Computed values

orthorhombic Zn$_{2}$MgO$_{3}$ (Imm2), (0 1 0) slab, film thickness 19.4 Å
functional: LAK
calculated band gap: 2.18 eV
observed: Zn2MgO3 (alloy, P63mc): band gap = 3.99 eV (film, optical transmission)

Pt$_{2}$GeSi, (100)-cut slab, approximately 7 Å in thickness, {110}-oriented in the parent tetragonal frame, zirconium in place of the outermost germanium
functional: PBE
calculated band gap: 0.00 eV

rhombohedral AlYO$_{3}$ (R$\bar{3}$c), (11$\bar{2}$0) slab, film thickness 8.0 Å
functional: HSE06@PBE
calculated band gap: 5.51 eV

orthorhombic In$_{2}$BrI (Amm2)
functional: HSE06@PBE
calculated band gap: 1.51 eV

diamond cubic Si
functional: HSEsol
calculated band gap: 1.10 eV
observed: band gap = 1.14 eV (undoped)

tetragonal SnSiGe$_{2}$ (I$\bar{4}$2d), (1 1 0) slab, hydrogen-terminated film, 4.1 Å thick
functional: PBEsol
calculated band gap: 1.84 eV

monoclinic GeSn$_{2}$N$_{4}$ (P2$_{1}$/m)
functional: HSE06
calculated band gap: 1.89 eV

ZrTiO4 (I-4m2), (100) surface, 9.7 Å film
functional: HSE06
calculated band gap: 3.95 eV
observed: bulk ZrTiO4 (alloy, Pbcn): band gap = 3.65 eV (diffuse reflectance at room temperature)

trigonal SnO$_{2}$ (P3$_{2}$21)
functional: PBEsol
remark: doubtful
calculated band gap: 1.70 eV
observed: SnO2 (P42/mnm): band gap = 3.6 eV (300 K, optical)

tetragonal Hf$_{2}$PbBaO$_{6}$ (P4/mmm)
functional: r²SCAN
calculated band gap: 4.01 eV

monoclinic Sb$_{4}$SeTe$_{5}$ (C2/m)
functional: PBE0@PBE
remark: doubtful: the step to a band edge, which was taken from another method's bands, may not hold here
calculated band gap: 0.21 eV

monoclinic AlInSe$_{2}$Te (Cm), two-dimensional crystal, 1L
functional: PBE+D3(BJ)
calculated band gap: 0.00 eV

rhombohedral SnGeSTe (R3m), (11$\bar{2}$0) slab, film thickness 8.3 Å
functional: HSE06
calculated band gap: 1.09 eV

NiAs-type NiTe (P63/mmc)
functional: LDA
calculated band gap: 0.00 eV

SrTe2 (Pa-3), (001) surface, 15.9 Å film
functional: HSE06@PBE
calculated band gap: 2.32 eV

cotunnite-type SrH2 (Pnma), (001) surface, 7.2 Å film
functional: HSE06@PBE
calculated band gap: 4.05 eV